Formula & Space group & Case & Method & Computed band gap E$_{g}$ [eV] & lab value \\
\hline
rhombohedral Sb2Te3 & R-3m & +3.6% shear strain between [11-20] and [1-100] & GW (G0W0@HSE06) & 0.2 & unstrained Sb2Te3 (R-3m): band gap = 0.3 eV (300 K) \\
SnCu$_{3}$O$_{4}$ & Pc, No. 7 & - & DFT-LDA & 0.0 & - \\
InSnBi & P$\bar{4}$3m, No. 215 & on the lattice of AuSnBi & r2SCAN meta-GGA & 0.0 & - \\
AgNCO & Cmcm & at 4 GPa & HSE06+D3 & 3.1 & AgNCO (Cmcm) at ambient pressure: optical gap = 4.0 eV (optical) \\